Within HSE06 hybrid DFT, Na2N3I (P4/mbm, no. 127) is found to have a V/N of 19.4 Å3/atom. Within AM05, Sc2PN (P4/mmm, no. 123) is found to have a V/N of 14.8 Å3/atom. Mg3La2Cu (Pmm2) was studied in r2SCAN meta-GGA, where its a-axis lattice constant equals 3.441 Å, its lattice parameter b equals 5.126 Å, its lattice constant c equals 8.897 Å, its density equals 4.383 g/cm^3, its average nearest-neighbor distance ⟨dNN⟩ equals 3.034 Å and its average bond length from Cu to its 11 closest atoms equals 3.232 Å. RbNaS (P4/nmm, no. 129) (-0.5% uniaxial deformation along [001]) was studied in DFT (PBEsol) (remark: without LO-TO splitting), where its highest-frequency Γ mode without LO–TO splitting equals 222 cm-1. In5GaAs2Sb4 (C2, no. 5) was studied in HISS, where its computed E_gap equals 0.51 eV. MnPt2 (Immm, no. 71) (same cell size and shape as VPt2) was studied in r2SCAN meta-GGA, where its average nearest-neighbor distance ⟨dNN⟩ equals 2.701 Å and its ⟨dNN⟩ (Mn site, 12-fold coordination) equals 2.726 Å. Within AM05, NaLi2P (Fm-3m, no. 225) is found to have a computed minimum vertical band gap of 2.361 eV. Within HSE06 hybrid DFT, Ba3As2 (P-3m1, no. 164) is found to have a formation energy from the elements of -1.25 eV/atom. Ca4Cd (I4/m) was studied in r2SCAN meta-GGA, where its density of states within about 0.2 eV of the Fermi energy equals 0.983 states/eV per atom. Within r2SCAN meta-GGA, V6N (P-31m, no. 162) (same cell size and shape as Mn6N) is found to have a minimum optical phonon frequency ω_min at the Γ point (imaginary modes negative) of -193.0 cm-1. Ti3W3Si4 (Amm2) was studied in DFT (PBEsol) (remark: without LO-TO splitting), where its highest-frequency Γ mode without LO–TO splitting equals 485 cm-1. HfTaGaC (P-3m1, no. 164) ((11-20) biaxial strain, ε∥ = +1%, ε⊥ = 0) was studied in DFT (PBEsol) (remark: without LO-TO splitting), where its highest-frequency Γ mode without LO–TO splitting equals 657 cm-1. GaInAsSb (Pmm2, no. 25) was studied in DFT (PBEsol), where its θD from the mean sound velocity equals 239.9 K. MgLaLuSiO6 (R3) was studied in HISS (remark: doubtful: it includes the strain energy of another functional's geometry), where its enthalpy of mixing ΔH_mix from the R-3 end members MgLa2SiO6 and MgLu2SiO6 equals 24.42 meV atom⁻¹. CaHfF6 (Fm-3m) was studied in HSE06+BSE, where its ground-state direct-exciton binding energy equals 3.424 eV, its lowest dipole-allowed exciton energy equals 6.884 eV and its real part of the complex refractive index at 589 nm with excitonic effects equals 1.463. Ba4Te3O (Pm-3m) was studied in HSE06 hybrid DFT, where its CBM effective mass equals 0.38 mₑ. Sn3Pb3Si4Ge2 (Cm, no. 8) was studied in HSE06 hybrid DFT, where its enthalpy of mixing ΔH_mix from the Imm2 end members Sn3Si2Ge and Pb3Si2Ge equals 9.432 meV atom⁻¹. Within r²SCAN-L, SrGeSe2 (Cm, no. 8) is found to have a formation energy from the elements of -1.21 eV/atom. CdMgSe2 (Pmc21) was studied in r2SCAN meta-GGA, where its formation energy from the elements equals -1.12 eV/atom. Within r2SCAN meta-GGA, Ba2CN2Cl2 (C2/m, no. 12) is found to have a V/N of 24.9 Å3/atom. Within r²SCAN+rVV10+SOC, Li7TaO6 (R3) (-1.2% biaxial strain in the (0001) plane) is found to have a computed E_gap of 5.00 eV. Within r²SCANh, HgSe (Pnma, no. 62) (-0.75% (100) biaxial strain) is found to have a computed minimum vertical band gap of 0.876 eV. Experimentally, unstrained HgSe (F-43m) has a band gap of 0.0 eV (zero-gap material). Within r2SCAN meta-GGA, SnZn4Te5 (P3m1, no. 156) is found to have a formation energy from the elements of -0.43 eV/atom. Cd3Be2Se2Te3 (R3m, no. 160) was studied in PET-OMAD-S (machine-learned potential), where its C44 equals 15.43 GPa, its Poisson's ratio from the Hill-averaged bulk and shear moduli equals 0.345, its polycrystalline longitudinal elastic wave velocity vl equals 3.581 km/s, its vt (polycrystal) equals 1.743 km/s and its θD from the mean sound velocity equals 194.7 K. Within r2SCAN meta-GGA, BeO (Pm-3n, no. 223) (under an applied pressure of 15 GPa) is found to have a V/N of 7.8 Å3/atom. When BeO (P63mc) at ambient pressure is measured, the volume is 6.90 Å³/atom (diffraction). Within DFT (PBEsol), Ag4SnSb (P4/mmm, no. 123) (remark: doubtful) is found to have a density of states within about 0.2 eV of the Fermi energy of 0.315 states/eV per atom. Within WC, Li3F2Cl (P-3m1, no. 164) (remark: doubtful) is found to have a directional harmonic mean hole mass ⟨1/mh*⟩⁻¹ of 0.815 mₑ. NaGeCl3 (R3c, no. 161) was studied in DFT-LDA (remark: doubtful: it includes the strain energy of another functional's geometry), where its formation energy from the elements equals -1.32 eV/atom. Within HSE06 hybrid DFT, Pb2ClF5 (I4mm, no. 107) is found to have a V/N of 24.7 Å3/atom. Within AM05, Co3Si (Pm-3m, no. 221) (+1.5% (111) biaxial strain) (remark: without LO-TO splitting) is found to have a highest-frequency Γ mode without LO–TO splitting of 352 cm-1. Sc2MoGa5 (I4mm, no. 107) was studied in PET-OMat-S (machine-learned potential), where its formation energy from the elements equals -0.37 eV/atom. Within PBEsol+DMFT, TaNiSi (P-62m, no. 189) is found to have a highest long-lived on-site d-electron moment in the paramagnetic (PM) phase of 0.051 μ_B, a largest unscreened (instantaneous) d-shell local moment of 1.017 μ_B and a ratio of the quasiparticle effective mass to the band mass of 1.096.